Calculated properties

## ordered Mg₀.₇₅Zn₀.₂₅O (Pm3̄m, #221), -3% biaxial strain in the (001) plane
LDA (VWN) results
theoretical bandgap energy: 2.26 eV

## TiSiC₂ (R3m, #160), +1.5% biaxial strain in the (0001) plane, other dimensions held
GW (G₀W₀@PBE) results
theoretical bandgap energy: 1.81 eV

## AuPd₂In (P3m1, #156)
DFT (r2SCAN) results
theoretical bandgap energy: 0.00 eV

## rubidium silver bismuth chloride (Rb₂AgBiCl₆) (Fm3̄m, #225)
HSE06@PBE results
theoretical bandgap energy: 2.82 eV

## NiAs-type CuSn
revPBE results
theoretical bandgap energy: 0.00 eV

## ZrPtGe (F4̄3m, #216), -3% uniaxial strain along [110], other dimensions held
PW91 results
theoretical bandgap energy: 1.06 eV

## α-copper(I) gallium oxide
HSEsol results
theoretical bandgap energy: 2.40 eV
observed: band gap = 2.55 eV (powder, optical absorption)

## galena (PbS) (Fm-3m), +3% biaxial strain in the (001) plane, other dimensions held
GW (G₀W₀@PBE) results
theoretical bandgap energy: 0.93 eV
observed: unstrained PbS (Fm-3m): band gap = 0.41 eV (powder, diffuse reflectance)